First-principles data

Crystal  Symmetry  Case  measured  Theory  Remark  Result
rhombohedral MoCs3O3H3  R3, rhombohedral  +2% strain along the [1-100] axis, no transverse cell relaxation  -  r2SCAN  -  E_strain 0.777 meV/atom; uniaxial stress (+ tensile, − compressive) 0.782 GPa
tetragonal CuThPO  P4/nmm, tetragonal  (110) in-plane biaxial strain of +2%, no out-of-plane cell relaxation  -  r2SCAN  -  average DOS within approximately ±0.2 eV of the Fermi level 0.034 states/eV per atom; E_strain 11.55 meV/atom; half-trace of the in-plane stress tensor (compression negative) 5.882 GPa
monoclinic C24H16  P21, monoclinic  -  C24H16 (P21): optical gap 2.21 eV (film, UV-vis absorption onset)  HISS  -  calculated E_gap 1.71 eV
rhombohedral ordered Cs0.5Rb0.5BrI2  R-3m, rhombohedral  -  -  HSE06  -  theoretical density 3.944 g/cm³; mean distance to the closest neighbouring atom 3.026 Å; cell length a 6.974 Å; lattice constant c 26.57 Å; average distance from the I site to its first coordination shell 2.737 Å
C5H10N10O2  P-1  -  -  r2SCAN+D3(BJ)  -  lowest ω_opt(Γ) (< 0 if imaginary) 41.87 cm-1
GaVO4  Cmcm  -  -  MACE-MPA-0 (machine-learned potential)  -  G_VRH 50.28 GPa; Young's modulus (Voigt–Reuss–Hill average) 126.6 GPa; VRH Poisson's ratio 0.259; longitudinal wave velocity of the polycrystalline aggregate 6.094 km/s; polycrystalline transverse sound velocity 3.477 km/s; ΘD (elastic) 498.5 K
tetragonal HgCuAgGeS4  I-4, tetragonal  -3% strain along the [100] axis, no transverse cell relaxation  -  r2SCAN  -  E_strain 5.886 meV/atom; uniaxial stress (+ tensile, − compressive) -2.795 GPa
rhombohedral ordered GeS0.4Se0.2Te0.4  R-3m, rhombohedral  -  -  PET-MAD-S 1.6 (machine-learned potential)  -  enthalpy of formation -0.07 eV atom⁻¹
orthorhombic In2Sr2Se5  Ima2, orthorhombic  -  -  r2SCAN  -  mean atomic volume 29.8 Å³/atom
orthorhombic Mo5AlTi  Fmm2, orthorhombic  -  -  PBEsol  -  mean atomic volume 15.3 Å³/atom
tetragonal Bi2NiGd  P4/nmm, tetragonal  -  -  r2SCAN  doubtful: it includes the strain energy of another functional's geometry  enthalpy of formation -0.49 eV atom⁻¹
cubic In2Sc6N  Fm-3m, cubic  -  -  r2SCAN-L  -  enthalpy of formation -0.77 eV atom⁻¹